r2SCAN+rVV10 run on monoclinic C6H3N3O9 (space group P21) finished: cell volume per atom = 10.2 A^3/atom [experiment: volume = 10.94 Å³/atom (293 K, diffraction)]